Computed values

Bi2Ag2Ac (P4/nmm, #129) by r2SCAN+rVV10 -> mean atomic volume 28 A^3/atom
PdBaH3 (P63/mmc, #194) by r2SCAN -> mean atomic volume 14 A^3/atom
Mg6Ge2Si (Immm, #71) by r2SCAN -> mean atomic volume 21 A^3/atom
chalcopyrite-type BeSiP2 by r2SCAN+rVV10 -> mean atomic volume 17 A^3/atom
D022-Al3Mg (I4/mmm, #139) by r2SCAN -> mean atomic volume 17 A^3/atom
InCuTi2 (I4/mmm, #139) by PBEsol -> mean atomic volume 16 A^3/atom
Ni6SiB (P4/mmm, #123) by r2SCAN -> mean atomic volume 10 A^3/atom
Ir7Fe (Fm-3m, #225) by r2SCAN -> mean atomic volume 14 A^3/atom
Ir3Bi3O11 (Pn-3, #201) by r2SCAN -> mean atomic volume 12 A^3/atom
WYC2 (Pnma, #62) by r2SCAN -> mean atomic volume 13 A^3/atom
IrLaSr2O6 (R-3, #148) by r2SCAN -> mean atomic volume 15 A^3/atom
BaSnF6 (R-3) by r2SCAN+rVV10 -> mean atomic volume 14 A^3/atom
VTiGeC (P63mc, #186) by r2SCAN -> mean atomic volume 12 A^3/atom
NaAlH4 (sodium alanate) (I41/a, #88) by r2SCAN+rVV10 -> mean atomic volume 11 A^3/atom [measured: volume 11.92 Å³/atom (diffraction)]
HfSe2S (P21/m, #11) by optB86b-vdW -> mean atomic volume 22 A^3/atom
NiO (Fm-3m) by r2SCAN+U+rVV10 -> mean atomic volume 9 A^3/atom [measured: volume 9.12 Å³/atom (diffraction)]
TlNaS3 (Cm, #8) by r2SCAN+rVV10 -> mean atomic volume 25 A^3/atom
ordered Na0.5Li0.5FeSn2O6 (C2, #5) by HSE06 -> mean atomic volume 13 A^3/atom
InTe (Fm-3m), no spin by r2SCAN+rVV10 -> mean atomic volume 30 A^3/atom [measured: InTe (Fm-3m): volume 29.22 Å³/atom (diffraction)]
GaCoNa2O4 (P21, #4) by HSE06 -> mean atomic volume 13 A^3/atom
Pb2CaSb2 (R-3m, #166) by r2SCAN+rVV10 -> mean atomic volume 33 A^3/atom
Ta2GaN (P63/mmc) by r2SCAN -> mean atomic volume 14 A^3/atom
HgCs2Te (Fm-3m, #225) by r2SCAN+rVV10 -> mean atomic volume 43 A^3/atom
Sr5Sb2O2 (Ima2, #46) by r2SCAN0 -> mean atomic volume 29 A^3/atom
AlMg2Sm3 (P-3m1, #164) by r2SCAN -> mean atomic volume 27 A^3/atom
CrMnNaF6 (P321, #150) by r2SCAN+U -> mean atomic volume 13 A^3/atom [measured: volume 12.98 Å³/atom (diffraction)]
Cu6NbO8 (I422) by r2SCAN -> mean atomic volume 13 A^3/atom
YGd3O6 (R-3, #148) by r2SCAN -> mean atomic volume 16 A^3/atom
Nb3Bi4LiO14 (C2/c, #15) by r2SCAN -> mean atomic volume 14 A^3/atom [measured: volume 13.56 Å³/atom (293 K, diffraction)]
Ca6Au5 (Immm) by r2SCAN -> mean atomic volume 26 A^3/atom
RhMgNaH6 (F-43m, #216) by r2SCAN -> mean atomic volume 9 A^3/atom
VZr2NaF11 (C2/m, #12) by r2SCAN+U -> mean atomic volume 14 A^3/atom